DFT results

* Cu2PbO2 [C2/c, No. 15]: r²SCAN mass density 8.071 g cm⁻³, mean NN distance 1.935 Å, lattice parameter along the a axis 8.147 Å, unit cell dimension b 8.341 Å, lattice parameter c 6.006 Å, angle between the a and c axes of the conventional cell 132.4 ° [measured: a = 8.223, b = 8.289, c = 6.015 Å (diffraction, on the paper's own axes)]
* RuSe2 [Pnnm, No. 58], at the lattice parameters of FeSe2: PET-MAD-S 1.6 (machine-learned potential) lowest optical-branch frequency at the BZ center (negative for an imaginary mode) 145.5 cm^-1
* Ag2ZnC4N4S4 [C2/c]: GGA-PBEsol conduction-band effective mass 1.22 mₑ
* Mg2ZnO3 [P-3m1, No. 164], biaxial ε_∥ = +2.4%, (0001) plane: DFT-LDA strain component in the direction normal to (0001) -1.352 %
* TiSn3O8 [I-42m, No. 121]: B3LYP calculated min. direct gap 3.583 eV
* MgZn4O5 [C2/m], +2.25% uniaxial strain along [001], other dimensions held: r2SCAN+D4 strain-induced change in total energy 4.916 meV/atom, uniaxial stress (tension positive) 7.260 GPa
* VAg3 [Pm-3m], +1% uniaxial strain along [111], other dimensions held: GGA-PBEsol net magnetic moment μ 0.89 μB/atom
* Ge2SnN4 [Cc, No. 9]: GGA-PBEsol G_VRH 68.63 GPa, Hill Young's modulus E_H 176.5 GPa, Hill-averaged Poisson ratio 0.286, Vickers hardness (empirical model) 10.36 GPa, isotropic aggregate V_P 6.125 km/s
* HfNbAlC [P-3m1, No. 164]: GGA-PBEsol density of electronic states g(E) within roughly 0.2 eV on either side of the Fermi level 0.314 states/eV per atom
* HfTaNi6 [P-6m2, No. 187]: MACE-MPA-0 (machine-learned potential) volume per atom 12.6 A^3/atom
* GaAl2BN4 [P3m1, No. 156], pressurized to 9 GPa: HSE06@PBE calculated min. direct gap 5.145 eV
* Ag2AuSn [Fm-3m, No. 225]: GGA-PBEsol heat of formation -0.01 eV/atom